Computed values

Q: What does SCAN+rVV10 give for TaMo2Pt (P42/mmc) (remark: doubtful: it includes the strain energy of another functional's geometry)?
A: The heat of formation is -0.32 eV atom⁻¹.

Task: estimate the r²SCAN result for ZrHf₃N₄ (I4/mmm, #139) (cell parameters taken from ZrTi₃N₄).
Answer: mean NN distance 2.154 Å and average distance from the Hf site to its 6 nearest neighbors 2.167 Å

Q: What does PBEsol give for Ge2AlTaO6 (Pmm2)?
A: The volumetric mass density is 6.374 g cm⁻³, the mean NN distance is 1.890 Å, the unit-cell parameter a is 3.787 Å, the b is 7.638 Å, the length of lattice vector c is 4.046 Å and the average distance from the Ge site to its 12 nearest neighbors is 2.709 Å.

Q: What does r²SCAN give for Ni₆GeAs (P4/mmm, #123)?
A: The electrical resistivity at 300 K is 32.0 uOhm cm.

Task: estimate the LDA result for AlIn3S4 (Pm-3m).
Answer: atomic volume 20.3 Å³/atom

Q: What does PBEsol give for Cu₆SnTeSe₄S₄ (Imm2, #44)?
A: The heat of formation is -0.12 eV atom⁻¹.

Task: estimate the PBEsol+DMFT result for TiMo2 (Fd-3m).
Answer: largest local d moment surviving at long times in the paramagnet 0.061 μ_B, largest instantaneous d-shell magnetic moment 1.761 μ_B and mass enhancement m*/m 1.131

In the lab, SrF2 (Fm-3m) shows a formation enthalpy of -1215 kJ/mol (298 K).
Task: estimate the RPA@r²SCAN result for cubic SrF₂ (starting from the orthorhombic Pnma phase) (remark: doubtful: a label or description may not fit the structure that was computed).
Answer: heat of formation -4.19 eV atom⁻¹

Task: estimate the r²SCAN+D3(BJ)-ATM result for Sr₂Bi₂S₅ (C2/m, #12).
Answer: computed band gap 1.76 eV

Q: What does PBEsol+U+SOC give for rutile NbO2 (P42/mnm)?
A: The density of states within about 0.2 eV of the Fermi energy is 0.495 states/eV per atom.

Q: What does TPSS give for Ti₂HfVGe₂ (P4̄m2, #115) (remark: doubtful: it includes the strain energy of another functional's geometry)?
A: The heat of formation is -0.53 eV atom⁻¹.

Q: What does r²SCAN give for Ta₂NbMo₃ (P4/mmm, #123)?
A: The product of resistivity and electron mean free path along the c direction is 7.926 10⁻¹⁶ Ω m².

Q: What does PBEsol give for TiTaMnIr (F-43m)?
A: The Debye temperature Θ_D from the average sound velocity is 271.9 K.

Task: estimate the r²SCAN result for AlBN2 (P-4m2) (+0.75% biaxial strain in the (110) plane).
Answer: strain component in the direction normal to (110) -0.671 %

Q: What does PBEsol give for Pb3GeSSe3 (Cm)?
A: The atomic volume is 26.2 Å³/atom.

Task: estimate the BEEF-vdW result for VWCuPt (Pmmm, #47).
Answer: wavenumber of the lowest-lying optical phonon at the Brillouin zone centre (negative if imaginary) 111.4 1/cm

In experiments on SnS (Pnma), the band gap is 1.07 eV (orthorhombic, ceramic).
Q: What does PBEsol give for α-SnS (remark: doubtful: it relaxed to a cell whose proportions differ from the given one's by over 8%)?
A: The computed band gap is 0.56 eV.

Task: estimate the LAK result for D022 TaNi₃ (I4/mmm, #139).
Answer: density of states within about 0.2 eV of the Fermi energy 0.388 states/eV per atom and average Fermi velocity 4.317 10⁵ m/s

Task: estimate the r²SCAN result for SnGe (Imm2) (+2.25% shear strain between [010] and [100]).
Answer: wavenumber of the lowest-lying optical phonon at the Brillouin zone centre (negative if imaginary) 37.37 1/cm

Q: What does r²SCAN+D3(BJ) give for LiAgCl2 (I-42d)?
A: The wavenumber of the lowest-lying optical phonon at the Brillouin zone centre (negative if imaginary) is 18.19 1/cm, the direction-averaged optical dielectric constant is 2.982, the mean long-wavelength refractive index is 1.727 and the birefringence (n_e − n_o) is -0.020.

Q: What does r²SCAN give for RhGaS (Pmn21)?
A: The heat of formation is -0.59 eV atom⁻¹.

Q: What does OFR2 give for Al₇PSb₆ (I4̄m2, #119) (remark: doubtful: it includes the strain energy of another functional's geometry)?
A: The heat of formation is -0.25 eV atom⁻¹.

Q: What does r²SCAN+D3(BJ) give for Hf2PtSe6 (R-3) (on the lattice of Hf2ZrSe6) (remark: without LO-TO splitting)?
A: The highest Γ-point phonon frequency is 214 1/cm.

Task: estimate the PET-MAD-S 1.6 (machine-learned potential) result for CaIn4BiSb (Cm) (remark: doubtful: it relaxed to a cell whose proportions differ from the given one's by over 8%).
Answer: bulk modulus B_0 34 GPa